Computed values

wurtz-stannite Cu<sub>2</sub>MnSe<sub>4</sub>Si / hybrid DFT (HSE06) / magnetic moment per atom: 0.62 Bohr magnetons per atom
GeMn<sub>4</sub>Ru (Cmmm) / DFT (r2SCAN) / magnetic moment per atom: 1.88 Bohr magnetons per atom
BiCrPt<sub>6</sub> (P4/mmm) / optB88-vdW / magnetic moment per atom: 0.44 Bohr magnetons per atom
Ba<sub>3</sub>CoNb<sub>2</sub>O<sub>9</sub> (P-3m1), +2.25% shear, axes [0001] and [11-20] / DFT-PBEsol / magnetic moment per atom: 0.20 Bohr magnetons per atom; vs measured: unstrained Ba3CoNb2O9 (P-3m1): saturation moment per atom = 0.14 μB (powder, in a saturating field, 0.64 K, high-field VSM)
TiHf2VO8 (C222), +2% biaxial strain in the (100) plane / DFT (r2SCAN) / magnetic moment per atom: 0.08 Bohr magnetons per atom
Co3Ga (Pm-3m), -1% biaxial strain in the (001) plane / DFT (r2SCAN) / magnetic moment per atom: 1.13 Bohr magnetons per atom
CoLaPt<sub>3</sub>Rh (Imma) / mBEEF (remark: not the ground state) / magnetic moment per atom: 0.43 Bohr magnetons per atom
Al<sub>4</sub>CoGd<sub>2</sub>Ge<sub>2</sub> (I4/mmm) / N12 / magnetic moment per atom: 1.52 Bohr magnetons per atom
CoGaNi<sub>2</sub> (P4/mmm), biaxially strained by -3% in the (001) plane / LDA (VWN) / magnetic moment per atom: 0.43 Bohr magnetons per atom
S<sub>3</sub>SeSnV (Ima2), biaxially strained by -1% in the (001) plane / hybrid DFT (HSE06) / magnetic moment per atom: 0.16 Bohr magnetons per atom
CoRhTiTl (I-4m2), using the TiRhCoCd cell parameters / DFT-PBEsol / magnetic moment per atom: 0.24 Bohr magnetons per atom
Co<sub>2</sub>CrMnZr<sub>2</sub> (Cmcm) / hybrid DFT (HSE06) (remark: doubtful: it relaxed to a cell whose proportions differ from the given one's by over 8%) / magnetic moment per atom: 1.51 Bohr magnetons per atom
Co<sub>2</sub>Cr<sub>3</sub>Fe<sub>2</sub> (Cm) / DFT-PBEsol / magnetic moment per atom: 0.96 Bohr magnetons per atom
Al<sub>4</sub>CoNi<sub>2</sub>W (P4/mmm) / DFT (LDA) / magnetic moment per atom: 0.10 Bohr magnetons per atom
UIr (P21/c), +3% uniaxial strain along [010] / hybrid DFT (HSE06) / magnetic moment per atom: 1.02 Bohr magnetons per atom; vs measured: unstrained UIr (P21/c): saturation moment per atom = 0.25 μB (2 K, magnetisation along the easy axis)
Au<sub>2</sub>MnSn (Fm-3m), +1.5% axial strain in the [111] direction / MS2 / magnetic moment per atom: 1.07 Bohr magnetons per atom